Computed values

crystal & space group & system & theory & remark & result & observed \\
\hline
Al4P3As & Amm2 & under -1.2% of biaxial strain in the (001) plane & PBE+D3 & - & theoretical largest spacing between adjacent energy levels near the Fermi level 1.186 eV; theoretical energy gap between occupied and unoccupied states 1.186 eV & - \\
ScGe$_{2}$SbTe$_{5}$ & P3m1 & chlorine replacing tellurium (next to 6 Ge), Cl doping level: 5% & hybrid DFT (HSE06) & - & theoretical largest spacing between adjacent energy levels near the Fermi level 0.675 eV; theoretical energy gap between occupied and unoccupied states 0.000 eV & - \\
ordered Cd$_{0.5}$Hg$_{0.5}$S$_{0.5}$Se$_{0.5}$ & R3m & neutral sulfur-on-selenium antisite defect, periodic cell with 28 atoms & HSEsol & - & theoretical largest spacing between adjacent energy levels near the Fermi level 0.777 eV; theoretical energy gap between occupied and unoccupied states 0.777 eV & - \\
ordered In$_{0.4}$Ga$_{0.4}$Al$_{0.2}$P & Cm & selenium replacing phosphorus (next to 1 Al and 3 Ga), sublattice concentration 1/15 & DFT-PBE & - & theoretical largest spacing between adjacent energy levels near the Fermi level 1.304 eV; theoretical energy gap between occupied and unoccupied states 0.000 eV & - \\
Sn$_{3}$N$_{4}$ & P31c & - & DFT-PBEsol & - & theoretical largest spacing between adjacent energy levels near the Fermi level 0.292 eV; theoretical energy gap between occupied and unoccupied states 0.292 eV & Sn3N4 (γ, spinel, Fd-3m): band gap = 1.6 eV (direct, approximate) \\
In5GaN6 & P3m1 & neutral N vacancy (site 6 of 6), 36-atom cell & vdW-DF-C09 & - & theoretical largest spacing between adjacent energy levels near the Fermi level 0.301 eV; theoretical energy gap between occupied and unoccupied states 0.000 eV & - \\
MgSrSe$_{2}$ & R$\bar{3}$m & (0001) biaxial strain ε = -1.5% (a {111} plane of the underlying cubic structure) & DFT-PBEsol & - & theoretical largest spacing between adjacent energy levels near the Fermi level 2.142 eV; theoretical energy gap between occupied and unoccupied states 2.142 eV & - \\
S & P3$_{1}$21 & substitutional antimony atom, sublattice concentration 1/27 & r2SCANh & doubtful & theoretical largest spacing between adjacent energy levels near the Fermi level 1.883 eV & undoped S (native sulfur, Fddd): band gap = 2.6 eV (approximate) \\
Pb$_{6}$S$_{5}$Se & P$\bar{3}$m1 & neutral selenium-on-sulfur antisite defect (site 2 of 3), periodic cell with 36 atoms & HSE06@PBE & - & theoretical largest spacing between adjacent energy levels near the Fermi level 0.593 eV; theoretical energy gap between occupied and unoccupied states 0.593 eV & - \\
rock-salt PbTe & Fm-3m & - & DFT-PBE & - & theoretical largest spacing between adjacent energy levels near the Fermi level 0.662 eV; theoretical energy gap between occupied and unoccupied states 0.662 eV & band gap = 0.3 eV (approximate) \\
wurtzite InP & P6$_{3}$mc & neutral indium vacancy defect, periodic cell with 36 atoms & HSEsol & - & theoretical largest spacing between adjacent energy levels near the Fermi level 0.588 eV; total spin magnetic moment of the cell 3 μB; largest local spin magnetic moment μ$_{spin}$ 0.263 μB & InP (P63mc): band gap = 1.42 eV (nanostructure, 300 K, photoluminescence) \\
ordered Hf$_{0.5}$Zr$_{0.5}$GeO$_{4}$ & I$\bar{4}$ & gallium replacing germanium (site 2 of 2), Ga doping level: 25% & DFT-PBEsol & - & theoretical largest spacing between adjacent energy levels near the Fermi level 3.979 eV; theoretical energy gap between occupied and unoccupied states 0.000 eV & - \\